DFT results

With DFT-r2SCAN, we obtain for monoclinic cadmium pyroantimonate (Cd2Sb2O7) in C2/m, no. 12 a formation enthalpy of -1.4 eV per atom. With DFT-PBE, we obtain for trigonal ordered Mg0.5Zn0.5O in P3m1, no. 156 a Hill-averaged shear modulus G_H of 44.48 GPa, a polycrystalline Young's modulus (Hill) of 118.9 GPa and a relative total energy (Pmn21 phase taken as zero) of -2.49 meV atom⁻¹. Calculations on rhombohedral ordered FeGe0.25Si0.75 in R3, no. 146 with DFT-r2SCAN yield a total magnetic moment per atom of 0.6 μB/atom. With DFT-r2SCAN, we obtain for tetragonal ordered GeSe0.5Te0.5 in P4/mmm, no. 123 (under 1.5 GPa pressure) a bulk modulus of 63 GPa. Experimentally, GeSe0.5Te0.5 (alloy, R3m) at ambient pressure has a bulk modulus of 43 GPa (synchrotron powder XRD in a diamond anvil cell). With DFT (LDA), we obtain for trigonal AlGa5P6 in P3m1, no. 156 (-1% [1-100] uniaxial strain) a calculated direct band gap of 1.258 eV. Calculations on A7 antimony (under 1.5 GPa pressure) with DFT-PBE (remark: doubtful) yield a N(E) within ~0.2 eV of E_F of 0.069 states/eV per atom. With DFT-HSE06, we obtain for ZrGeSiO6 in P2 (on the lattice of TiGeSiO6) a calculated direct band gap of 6.636 eV. Calculations on Li2CuO2 in Immm with DFT-r2SCAN yield a cell volume per atom of 10 Å^3/atom. Measurements on it find a volume of 9.85 Å³/atom (diffraction).